Q: What does GGA-PBEsol give for monoclinic F5 Sr1 Ti1 [C2/c] (at 1.5 GPa)?
A: The magnetic moment per atom is 0.14 Bohr magnetons per atom.

Task: estimate the r2SCAN+SOC result for L10 FePt (at 6 GPa).
Answer: magnetic moment per atom 1.76 Bohr magnetons per atom
In experiments on FePt (P4/mmm) at ambient pressure, the net moment is 1.7 μB/atom.

Q: What does AM05 give for rhombohedral F6 Mn1 Pt1 [R-3] ([11-20] axis strained uniaxially by +2%)?
A: The magnetic moment per atom is 0.00 Bohr magnetons per atom.

Q: What does optB86b-vdW give for tetragonal Fe4 Ir1 [I4/m] ([110] axis strained uniaxially by +3%)?
A: The magnetic moment per atom is 2.18 Bohr magnetons per atom.

Q: What does r²SCAN give for cubic Co4 Cu1 Zr1 [F-43m]?
A: The magnetic moment per atom is 0.94 Bohr magnetons per atom.

Task: estimate the HSE result for tetragonal Ru4 V3 Zr1 [P4/mmm].
Answer: magnetic moment per atom 0.38 Bohr magnetons per atom

Task: estimate the LDA result for cubic Ru2 Si1 V1 [Fm-3m] (at 5 GPa) (remark: not the ground state).
Answer: magnetic moment per atom 0.15 Bohr magnetons per atom

Q: What does LDA+U give for CsErS2 [R-3m] (-1.2% biaxial strain in the (0001) plane)?
A: The magnetic moment per atom is 0.75 Bohr magnetons per atom.

Task: estimate the r2SCAN+D3(BJ) result for orthorhombic Cu5 V3 [Amm2] (remark: doubtful).
Answer: magnetic moment per atom 0.42 Bohr magnetons per atom

Q: What does HSE give for trigonal F1 Ru1 Se1 [P3m1] (lattice parameters set to RuSF values)?
A: The magnetic moment per atom is 0.33 Bohr magnetons per atom.

Task: estimate the mBEEF result for cubic Co2 Mn1 Sn1 [Fm-3m] (shear strain of +2.25% between the [110] and [001] directions).
Answer: magnetic moment per atom 1.32 Bohr magnetons per atom
When unstrained Co2 Mn1 Sn1 (Fm-3m) is measured, the saturation moment per atom is 1.27 μB.

Q: What does HSE give for trigonal Fe2 Sb2 Sr1 [P-3m1] (remark: doubtful: it relaxed to a cell whose proportions differ from the given one's by over 8%)?
A: The magnetic moment per atom is 1.44 Bohr magnetons per atom.

Task: estimate the HSE result for Co2FeGa [P4/mmm] (on the lattice of Co2FeAl).
Answer: magnetic moment per atom 1.40 Bohr magnetons per atom
Measurements on unstrained Co2FeGa (Fm-3m) find a saturation moment per atom of 1.26 μB.

Q: What does HSEsol give for tetragonal Co3 Ta1 Zn2 [P4/mmm] (remark: doubtful: the cell isn't fully relaxed)?
A: The magnetic moment per atom is 0.74 Bohr magnetons per atom.

Task: estimate the HISS result for trigonal Co1 Ni4 Pd1 [P3m1] ([11-20] axis strained uniaxially by +1.2%) (remark: doubtful: the cell isn't fully relaxed).
Answer: magnetic moment per atom 1.03 Bohr magnetons per atom

Q: What does LDA give for rhombohedral Au3 V1 Y2 [R-3m]?
A: The magnetic moment per atom is 0.51 Bohr magnetons per atom.